Zn4PbSe5 [I4/mmm] by PET-OMat-S (machine-learned potential) => formation energy -0.35 eV per atom
BaPbAl4S8 [P422], -3% biaxial strain in the (100) plane by MACE-MPA-0 (machine-learned potential) => energy relative to the unstrained cell 12.43 meV/atom, mean in-plane stress, positive in tension -2.775 GPa
Mo5Nb [Cmmm] by HSE => density of states within about 0.2 eV of the Fermi level 0.429 states/eV per atom, shear modulus (Hill average) 132.0 GPa, Young's modulus (Hill average) 340.6 GPa, Poisson's ratio (Hill average) 0.290, longitudinal speed of sound in a polycrystal 6.662 km/s, transverse speed of sound in a polycrystal 3.623 km/s
Sn2Pb2SSe3 [P3m1], at 1.5 GPa by TASK => calculated band gap 1.44 eV
Mn3PdPt2 [P3m1], FM spin arrangement by GGA-PBEsol => density of states within about 0.4 eV of the Fermi level 1.232 states/eV per atom, spin polarisation near the Fermi level 22.48 %, largest spin moment on one atom 3.542 μB
Cu2Sc2Ba3O5S2 [I4/mmm] by HSE => calculated band gap 2.99 eV; vs observed: band gap = 3.24 eV (powder, diffuse reflectance)
Ti2NbZr3Ge4 [Amm2], +1.6% equibiaxial strain in (100), other strain components zero by PBEsol+SOC => calculated band gap 0.00 eV
CoU2S5 [C2/c], +4.5% equibiaxial strain in (001), other strain components zero by HISS => magnetic moment 0.62 μB per atom
VSn4Te10 [P-3m1], -2% uniaxial strain along [11-20] by r2SCAN+D3(BJ) (remark: doubtful: it relaxed to a cell whose proportions differ from the given one's by over 8%) => calculated band gap 0.00 eV
ZnTi2Zr2 [Cmmm] by PET-OMat-S (machine-learned potential) => formation energy -0.04 eV per atom
Ga2In [I4/mmm], ε_biax = +2% in the (001) plane by GGA-PBEsol => density of states within about 0.2 eV of the Fermi level 0.416 states/eV per atom, mean Fermi velocity 13.55 10⁵ m/s
Sn2Fe3Nb2 [R3m] by WC => hole mass (harmonic mean over directions) 1.143 m_e
CaLaAuCd [F-43m] by HSE => density of states within about 0.2 eV of the Fermi level 0.554 states/eV per atom, mean Fermi velocity 5.093 10⁵ m/s
bcc Sn [Im-3m] by r²SCAN => density of states within about 0.2 eV of the Fermi level 0.553 states/eV per atom, mean Fermi velocity 15.48 10⁵ m/s, energy relative to the diamond structure 247.6 meV/atom
FeRb2F5 [P4/mmm], uniaxial [001] strain of +3%, laterally clamped by HSE => mean distance to the nearest neighbour 2.208 Å, shortest distance from F to its first shell of neighbours 1.909 Å, longest distance from F to its first shell of neighbours 2.042 Å
Al4NiCoRh2 [R-3m], cell parameters taken from Rh2CoPtAl4 by GGA-PBEsol => density of states within about 0.2 eV of the Fermi level 0.672 states/eV per atom, spin polarisation near the Fermi level 1.59 %, largest spin moment on one atom 0.218 μB
Zr3PtS6Se2 [P3m1] by r2SCAN+D3(BJ) => calculated band gap 0.56 eV
RhRb5SeO2 [P4/mmm] by r2SCAN+SOC => magnetic moment 0.22 μB per atom
TaTiCr2N4 [Cm] by mBEEF (remark: doubtful: it includes the strain energy of another functional's geometry) => formation energy -1.02 eV per atom
AuAgTa6 [Pm-3] by PET-MAD-S 1.6 (machine-learned potential) (remark: without LO-TO splitting) => highest zone-center phonon 237 cm⁻¹
GaCu2AuTe4 [Pmm2] by r2SCAN-L => density of states within about 0.4 eV of the Fermi level 0.564 states/eV per atom
Fr2NiH4 [I4/mmm] by HSE => formation energy -0.22 eV per atom
Ni3Pd3GeSi5 [P4mm] by MGGAC => density of states within about 0.4 eV of the Fermi level 0.277 states/eV per atom
CoFeSi [P3m1], ε_biax = +1% in the (11-20) plane by MGGAC => magnetic moment 1.00 μB per atom